Computed values

With rev-vdW-DF2, we obtain for trigonal ZrMo2O8 [P-3m1] (at p = 3 GPa) a volume of 13.3 Å³ per atom. In the lab, ZrMo2O8 (C2/c) at ambient pressure shows a volume of 13.00 Å³/atom (diffraction).